First-principles data

Crystal; Symmetry; Case; experiment; Theory; Remark; Result
BiSbSeTe2; C2/m, no. 12; atomically thin sheet, 1 layer; -; r2SCAN+D3(BJ)-ATM; -; ionization energy 5.27 eV
AlGaInP3; P3m1, no. 156; -; -; PBEsol; -; calculated band gap 1.06 eV
ordered Cd0.25Zn0.75S0.75Se0.25; R3m, no. 160; -; -; MACE-MPA-0 (machine-learned potential); -; bulk modulus 61 GPa
(0001) β-Ge3N4 surface; -; 7.7 Å film; -; PBE0@PBE; -; ionization energy 7.17 eV
Cr2F5; C2/c, no. 15; neutral chromium vacancy (6-fold site), 28-atom cell, Cr-rich; -; r2SCAN+rVV10; doubtful: it includes the strain energy of another functional's geometry; formation energy 3.63 eV
(100) Ni2CaAs2 surface; I4/mmm, no. 139; 8.2 Å film; bulk Ni2CaAs2 (I4/mmm): band gap 0 eV (a metal, no gap); LDA; -; calculated band gap 0.00 eV
β-Sn3N4; -; sulfur-on-nitrogen substitution (site 2 of 2), 1 in 16; -; optB88-vdW; doubtful: it includes the strain energy of another functional's geometry; substitution energy -0.38 eV
LiSbTe2; P-3m1; (11-20) surface, 8.5 Å film; -; HSE06@PBE; -; ionization energy 4.86 eV
HfWN2; P-6m2; (11-20) surface, 5.5 Å film; -; PBE; -; density of states within about 0.2 eV of the Fermi level 0.199 states/eV per atom
(110) GaInS3 surface; C2/m, no. 12; 11.0 Å film; -; WC; -; ionization energy 5.53 eV
ZrHf2S6; C2/m, no. 12; atomically thin sheet, 1 layer; -; PBE+D3(BJ); -; formation energy -1.59 eV/atom
(11-20) BiTlSeTe surface; R3m, no. 160; 6.5 Å film; -; PBE; -; ionization energy 4.37 eV